15R-ZnS (R3m), at 3 GPa / PBEsol / relative volume change: -3.449 %
tetragonal Ta2Cu (P4/mmm) / PBEsol / θD^el: 255.5 K
tetragonal CrFePt2 (P4/mmm) / PET-OMat-S (machine-learned potential) / heat of formation: -0.20 eV/atom
cubic NaSb (F-43m) / PBE / heat of formation: 0.60 eV/atom; vs observed: NaSb (P21/c): formation enthalpy -66.11 kJ/mol (selected value of Hultgren et al.)